First-principles data

* La₂PdGa₁₀ in I4/mmm: DFT-r2SCAN ΔH_f -0.59 eV atom⁻¹
* nickel monoboride (001) surface in Cmcm, 8.9-Å-thick slab: DFT-PBEsol DOS within ~0.2 eV of E_F 0.287 states/eV per atom
* zinc aluminum telluride in I-4, point defect Hg_Al (site 2 of 2), 1/10 substitution: DFT-PBEsol ΔE_sub 1.36 eV
* InSbSe₃ (100) surface in Pnma, 5.0-Å-thick slab: DFT-HSE06 calculated E_gap 1.03 eV; vs observed: bulk InSbSe3 (Pnma): band gap = 0.92 eV (optical measurement)
* B₆P₂AsSb₃ in P3m1, neutral point defect V_Sb (site 2 of 3), 48-atom simulation cell: DFT-HSE06 calculated width of the largest electronic gap close to E_F 0.774 eV, calculated HOMO-LUMO gap 0.774 eV, total magnetization of the cell 1 μB, largest local spin magnetic moment μ_spin 0.362 μB
* Na₂AgP in Cmcm, neutral point defect Agᵢ, 32-atom supercell, referenced to the pure elements: r2SCAN+D4 E_form 1.71 eV
* ordered Hg₀.₄Zn₀.₆Te in Cm, neutral point defect Hg_Te (site 3 of 5), 30-atom supercell, referenced to the pure elements: DFT-r2SCAN (remark: doubtful) E_form 3.06 eV
* FeIr₃Ga₂ in P4/mmm: DFT-HSE06 (remark: doubtful: it includes the strain energy of another functional's geometry) ΔH_f -0.53 eV atom⁻¹
* Ti₅Ge₃ in Fmmm, neutral point defect Ge_Ti (14-fold site), 32-atom simulation cell: DFT-HSE06 DOS within ~0.4 eV of E_F 0.625 states/eV per atom
* Zr4Au3In in P4/mmm: MS-B86bl DOS within ~0.4 eV of E_F 0.948 states/eV per atom
* Ta₂VO₆ in P4₂/mnm, point defect Te_Ta, x_Te = 25%: HISS (remark: not the ground state) calculated HOMO-LUMO gap 2.281 eV, total magnetization of the cell 5 μB, largest local spin magnetic moment μ_spin 2.342 μB
* ScCrAs₂ (11-20) surface in R-3m, 7.5-Å-thick slab: DFT-PBEsol WF 4.45 eV
* Hf2Zr2S5Se3 in Pm, neutral Se vacancy (site 3 of 3), 24-atom cell, from the pure elements: HSE06+D3(BJ) (remark: doubtful: it includes the strain energy of another functional's geometry) E_form 4.15 eV
* silica in P1: DFT-r2SCAN calculated width of the largest electronic gap close to E_F 6.486 eV, calculated HOMO-LUMO gap 6.486 eV; vs observed: SiO2 (quartz, P3121): band gap = 9.0 eV (approximate)
* Pd₉In₂Sb in P4/mmm, point defect Cd_In, 1/8 substitution: DFT-r2SCAN a 3.996 Å, c 12.05 Å, mean distance between the dopant and its 12 nearest neighbours 2.845 Å, atomic volume change ΔΩ/Ω_0 -0.035 %
* LaPdGe₂ (001) surface in Cmcm, 4.4-Å-thick slab: r2SCAN+D3(BJ) surface formation energy 1.27 J m⁻²
* TiNbC in R3m: DFT-HSE06 calculated E_gap 0.00 eV
* Ti₃Pd₂Al₂ in R-3m: DFT-r2SCAN a 4.431 Å, c 19.45 Å
* rhombohedral bismuth selenide in R-3m, point defect I_Se (3-fold site), 1/21 substitution: r2SCAN+D3(BJ) (remark: doubtful) ΔE_sub 0.23 eV
* Au₂Sn (101) surface in I4/mmm, 17.0-Å-thick slab: DFT-HSE06 calculated E_gap 0.00 eV
* γ-manganese selenide (10-10) surface, 3.6-Å-thick slab: DFT-HSE06 (remark: not the ground state) largest local spin magnetic moment μ_spin 4.560 μB
* Cu₂ZnSiS₃Se in Ama2: DFT-PBEsol ΔH_f -0.53 eV atom⁻¹
* InBiS₂ (010) surface in C2/m, 7.4-Å-thick slab: DFT-PBEsol ionization potential 4.60 eV
* Ni₅Si₂ in P2/m, point defect Ag_Ni (11-fold site), 1/20 substitution: HISS DOS within ~0.4 eV of E_F 0.242 states/eV per atom